Calculated properties

compound; space group; case; theory; remark; result; expt.
Ga; Cmce; (010) surface, 15.5 Å film; DFT-LDA; -; calculated band gap 0.0 eV; bulk Ga (Cmce): band gap 0 eV (a metal, no gap)
MnP-type PtGe; Pnma; (001) surface, 6.2 Å film; DFT-LDA; -; calculated band gap 0.0 eV; bulk PtGe (Pnma): band gap 0 eV (a metal, no gap)
trigonal Pt2NiCuAl5(11-20) surface; P3m1, No. 156; 8.1 Å film; DFT-LDA; -; N(E) within ~0.2 eV of EF 0.525 states/eV per atom; -
hexagonal ordered Hf0.5Zr0.5N; P-6m2, No. 187; -; DFT (PBEsol); -; lowest ω_opt(Γ) (< 0 if imaginary) 166.7 cm-1; -
Cr2MoO9; Cmmm; -; PET-MAD-S 1.6 (machine-learned potential); -; bulk modulus K 174 GPa; -
orthorhombic lithium gallium disulfide; -; -; DFT (PBEsol); -; "lattice parameter a 6.545 Å; lattice parameter b 7.894 Å; cell parameter along the c axis 6.245 Å; D_calc 2.898 g/cm³; mean NN distance 2.321 Å; shortest nearest-neighbor distance 2.290 Å"; a = 6.513, b = 7.863, c = 6.218 Å (diffraction, on the paper's own axes), density 2.94 g/cm³ (calculated X-ray density)
alpha-trisilicon tetranitride; -; V_N× (site 2 of 4), 28-atom cell; PBE+D3(BJ); -; "net spin magnetization integrated over the cell 0.999 μ_B; largest atomic spin magnetic moment 0.104 μ_B"; -
trigonal InGa2SbAs2(11-20) surface; P3m1, No. 156; 10.7 Å film; AM05; doubtful: it includes the strain energy of another functional's geometry; surface energy γ 0.5 J m⁻²; -
rhombohedral ordered Si2.5Ge1.5C; R3m, No. 160; H_i×, 30-atom cell, from the pure elements; PET-OMat-S (machine-learned potential); -; formation energy 0.0 eV; -
orthorhombic TaPtAl2(010) surface; Pmc21, No. 26; 5.7 Å film; r2SCAN meta-GGA; -; work function φ 4.0 eV; -
Zr3SeS5; -; sheet; PET-MAD-S 1.6 (machine-learned potential); -; formation energy -1.8 eV atom⁻¹; -
tetragonal Cu2SiO4; I41/amd, No. 141; -; PBE+D3; -; "N(E) within ~0.4 eV of EF 0.181 states/eV per atom; near-EF spin polarization -7.46 %; largest atomic spin magnetic moment 0.602 μ_B"; -
body-centered cubic gold; -; -; PET-OMat-S (machine-learned potential); -; volume per atom 18 Å³ per atom; Au (Fm-3m): volume 16.88 Å³/atom (293 K, diffraction)
MgHg2S3; P3m1; (11-20) surface, 6.2 Å film; LAK; doubtful: it includes the strain energy of another functional's geometry; surface energy γ 0.4 J m⁻²; -
monoclinic zinc tungsten oxide (ZnWO4); P2/c, No. 13; (001) face, 7.5 Å film; DFT (PBE); -; "mean NN distance 1.846 Å; height difference between the highest and lowest nuclei in the film 7.081 Å; shortest nearest-neighbor distance 1.767 Å"; -
SnPtS4; -; sheet; DFT (PBEsol); -; conduction band minimum below the vacuum level 4.9 eV; -
zincblende Si0.5Ge0.5; F-43m, No. 216; Si_Ge×, 54-atom cell; PBE0; -; "calculated widest band gap in the vicinity of the Fermi level 2.029 eV; calculated gap between the highest occupied and lowest unoccupied levels 2.029 eV"; Si0.5Ge0.5 (alloy, amorphous): optical gap 1.45 eV (film, hydrogenated a-Si,Ge:H, about 50 at.% Ge, glow discharge, Tauc plot)
orthorhombic ordered Ga0.75Al0.25Sb; Amm2, No. 38; -; DFT-LDA; -; "lattice parameter a 4.296 Å; lattice parameter b 8.593 Å; cell parameter along the c axis 12.15 Å; D_calc 5.353 g/cm³; mean NN distance 2.627 Å; average distance from Ga to its 4 nearest neighbors 2.628 Å"; -
rhombohedral TiSiC2(11-20) surface; R3m, No. 160; 7.9 Å film; DFT (PBE); -; conduction band minimum below the vacuum level 3.3 eV; -
ThCr2Si2-type BaRu2As2; -; -; DFT (PBEsol); doubtful: it includes the strain energy of another functional's geometry; formation energy -0.7 eV atom⁻¹; -
CrMnTe2; P-3m1; (11-20) surface, 4.1 Å film; PET-OMat-S (machine-learned potential); -; surface energy γ 0.2 J m⁻²; -
GeSiN2O; P21; (001) surface, 9.6 Å film; PET-OMAD-S (machine-learned potential); -; surface energy γ 1.6 J m⁻²; -
rhombohedral barium metatitanate; -; N_O, 16.7% N; DFT (PBE); -; "net spin magnetization integrated over the cell 1 μ_B; largest atomic spin magnetic moment 0.536 μ_B"; -
hexagonal molybdenum mononitride (MoN); P63/mmc, No. 194; W_Mo (site 1 of 2), 6.25% W; DFT (PBEsol); -; N(E) within ~0.4 eV of EF 0.422 states/eV per atom; -
In3Al2GaS3Se3; Cm; -; PBE+D3(BJ); -; "average distance from Ga to its 4 nearest neighbors 2.520 Å; average distance from Al to its 4 nearest neighbors 2.468 Å"; -
eta2-AlCu(100) surface; C2/m, No. 12; 3.9 Å film; DFT (PBEsol); -; work function φ 4.4 eV; -
trigonal tellurium(0001) surface; P3221, No. 154; 9.9 Å film; DFT (PBE); -; surface energy γ 0.3 J m⁻²; -
fluorite-type AuGa2(111) surface; -; 10.7 Å film; DFT (PBE); -; calculated band gap 0.0 eV; bulk AuGa2 (CaF2 type, Fm-3m): band gap 0 eV (a metal, no gap)
monoclinic BiSbTe3; C2/m, No. 12; sheet, 2 layers; HSE06@PBE; -; calculated lowest direct band-gap energy E_dir 0.747 eV; -
tetragonal BaCa2PbO; P4/mmm, No. 123; -; SevenNet-l3i5 (machine-learned potential); -; volume per atom 27 Å³ per atom; -
rhombohedral perovskite lanthanum cobaltate; -; -; DFT (PBE); -; N(E) within ~0.4 eV of EF 0.504 states/eV per atom; -
orthorhombic SrSnS3; Pnma, No. 62; Sn_S× (next to 1 Sn), 40-atom cell, from the pure elements; r2SCAN meta-GGA; -; formation energy 3.9 eV; -